With GGA-PBEsol, we obtain for Hf2TaNbC4 [P2/m] a lattice parameter a of 5.529 Å, a lattice constant b of 3.192 Å, a unit-cell edge length c of 5.544 Å, a density ρ of 12.22 g/cm^3 and an average nearest-neighbor distance of 2.245 Å.

Calculations on GaN8ScY6 [C2/m] (ε_[010] = -3%, uniaxial) with GGA-PBEsol yield a lattice parameter a of 22.02 Å, a lattice constant b of 3.247 Å, a unit-cell edge length c of 5.920 Å, a density ρ of 6.000 g/cm^3, an average nearest-neighbor distance of 2.303 Å and a shortest N–neighbor distance in the first coordination shell of 2.185 Å.

Calculations on HfCu [Cm] with GGA-PBEsol yield a lattice parameter a of 6.419 Å, a lattice constant b of 8.126 Å, a unit-cell edge length c of 5.159 Å, a density ρ of 12.28 g/cm^3, an average nearest-neighbor distance of 2.596 Å and a lattice angle β of the conventional cell of 103.3 °.

Calculations on GeSb2Se2Te2 [I-4m2] with r²SCAN yield a lattice parameter a of 5.872 Å, a unit-cell edge length c of 11.94 Å, a density ρ of 5.882 g/cm^3 and an average nearest-neighbor distance of 2.908 Å.

Calculations on α-SnCN2H5I3 [Amm2] (ε_[010] = +1.5%, uniaxial) with r²SCAN yield a lattice parameter a of 6.461 Å, a lattice constant b of 8.906 Å, a unit-cell edge length c of 8.993 Å, a density ρ of 3.494 g/cm^3, an average nearest-neighbor distance of 1.697 Å and a shortest Sn–neighbor distance in the first coordination shell of 2.979 Å. Experiment gives SnCN2H5I3 (Amm2) a = 6.329, b = 8.955, c = 8.946 Å (340 K, diffraction, on the paper's own axes).

With GGA-PBE, we obtain for AuPb4Rh [I422] ((001) biaxial strain, ε = +1%) a lattice parameter a of 7.185 Å, a unit-cell edge length c of 5.807 Å, a density ρ of 12.51 g/cm^3, an average nearest-neighbor distance of 3.011 Å, a shortest Pb–neighbor distance in the first coordination shell of 3.064 Å and a longest Pb bond length in the first coordination shell of 3.817 Å.

With GGA-PBEsol, we obtain for HgZn3S3Se [P3m1] a lattice parameter a of 3.909 Å, a unit-cell edge length c of 12.97 Å, a density ρ of 5.534 g/cm^3, an average nearest-neighbor distance of 2.364 Å, a shortest S–neighbor distance in the first coordination shell of 2.311 Å and a longest S bond length in the first coordination shell of 2.511 Å.

With GGA-PBE, we obtain for NNbO [I41md] a lattice parameter a of 3.936 Å, a unit-cell edge length c of 10.38 Å, a density ρ of 5.078 g/cm^3, an average nearest-neighbor distance of 1.940 Å, a shortest Nb–neighbor distance in the first coordination shell of 1.923 Å and a longest Nb bond length in the first coordination shell of 2.079 Å.

With GGA-PBEsol, we obtain for GePt4Si [C2/m] (at 1.5 GPa) a lattice parameter a of 7.248 Å, a lattice constant b of 3.922 Å, a unit-cell edge length c of 7.270 Å, a density ρ of 15.49 g/cm^3, an average nearest-neighbor distance of 2.452 Å and a shortest Si–neighbor distance in the first coordination shell of 2.438 Å.

With GGA-PBE, we obtain for Y3Sc2AlN6 [P3m1] (-3% biaxial strain in the (0001) plane) a lattice parameter a of 3.202 Å, a unit-cell edge length c of 16.27 Å, a density ρ of 5.378 g/cm^3, an average nearest-neighbor distance of 2.268 Å, a shortest Y–neighbor distance in the first coordination shell of 2.357 Å and a longest Y bond length in the first coordination shell of 2.366 Å.

Calculations on MoS8W3 [P-6m2] ((0001) biaxial strain, ε = +2.25%) with PBE+D3(BJ) yield a lattice parameter a of 3.223 Å, a unit-cell edge length c of 24.05 Å, a density ρ of 6.936 g/cm^3, an average nearest-neighbor distance of 2.421 Å, a shortest Mo–neighbor distance in the first coordination shell of 2.416 Å and a longest Mo bond length in the first coordination shell of 2.416 Å.

Calculations on ZrCoH3 [Cmcm] (-1.5% biaxial strain in the (001) plane) with GGA-PBE yield a lattice parameter a of 3.483 Å, a lattice constant b of 10.22 Å, a unit-cell edge length c of 4.376 Å, a density ρ of 6.532 g/cm^3, an average nearest-neighbor distance of 1.742 Å and a shortest Zr–neighbor distance in the first coordination shell of 2.116 Å. In experiments on ZrCoH3 (Cmcm), a = 3.527, b = 10.463, c = 4.343 Å (powder, 298 K, diffraction, on the paper's own axes). In experiments on unstrained ZrCoH3 (Cmcm), the density is 6.5 g/cm³.